Computed values

Compound; Space group; Theory; Result; experiment
ordered Mg0.5Zn0.5InF3; Fm-3m; GAM; formation energy -2.44 eV per atom; -
barium copper oxide BaCu2O2; I4_1/amd; SevenNet-0+D3(BJ) (machine-learned potential); volume 16.4 Å³ per atom; volume = 16.48 Å³/atom (diffraction)